DFT results

BiO$_6$Pb$_2$Ta (space group Amm2, orthorhombic), [001], [100] shear strain component = +3.38% by rSCAN -> effective mass of electrons 0.57 m_e
zirconium(IV) silicate (space group F$\bar{4}$3m, cubic) by MACE-MPA-0 (machine-learned potential) -> atomic volume 24.1 A^3/atom [lab value: ZrSiO4 (I41/amd): volume 10.94 Å³/atom (diffraction)]
CdO$_6$Si$_2$Zn (space group Cm, monoclinic), +1.5% biaxial strain in (010), no Poisson relaxation by DFT (PBEsol) (remark: doubtful) -> directional harmonic mean hole mass ⟨1/m$_h$*⟩⁻¹ 0.808 m_e
19H-carborundum (space group P3m1, trigonal), (0001) in-plane biaxial strain of -2.4% by GFN1-xTB (tight binding) -> effective mass of electrons 0.59 m_e [lab value: unstrained SiC (phase not stated): electron mass 0.6 m_e]
tetragonal hafnium(IV) oxide, ε_[001] = +1.2%, uniaxial by DFT (PBEsol) -> unit cell dimension a 3.560 Å, cell parameter along the c axis 5.206 Å, density 10.59 g/cm3, mean nearest-neighbour (NN) spacing 2.062 Å, shortest Hf nearest-neighbour distance 2.062 Å, longest Hf bond length in the first coordination shell 2.062 Å [lab value: unstrained HfO2 (phase not stated): density 10.01 g/cm³]
CCdSSi (space group P3m1, trigonal), ε_[0001] = -1.5%, uniaxial by PW91 -> directional harmonic mean hole mass ⟨1/m$_h$*⟩⁻¹ 0.511 m_e
dibarium silicide (space group Fm$\bar{3}$m, cubic), (001) in-plane biaxial strain of +0.75% by DFT (PBEsol) -> atomic volume 40.5 A^3/atom
Fe2CoPd (space group P4/mmm), +4.5% shear strain between [100] and [001] by WC -> magnetic moment 1.83 μB/atom
As$_2$Cd$_2$Sr (space group P$\bar{3}$m1, trigonal), lattice parameters set to SrCd$_2$Sb$_2$ values by DFT (PBE) -> lowest ω$_{opt}$(Γ) (< 0 if imaginary) 48.17 cm-1
GeO$_7$Si$_2$Zn (space group C2, monoclinic), lattice parameters set to ZnSnSi$_2$O$_7$ values by hybrid DFT (HSE06) -> calculated minimum direct band gap 4.517 eV
Ge$_3$N$_8$Si$_2$Sn (space group Pm, monoclinic), ε_[100] = +1.5%, uniaxial by DFT (PBE) (remark: doubtful: the result may have an error that comes from the set-up or the analysis) -> longest N bond length in the first coordination shell 2.015 Å
MnBiAlTe4, sheet by DFT (PBE) (remark: doubtful) -> DOS near E$_F$ (about ±0.2 eV) 0.136 states/eV per atom, spin polarisation in the vicinity of the Fermi level 72.98 %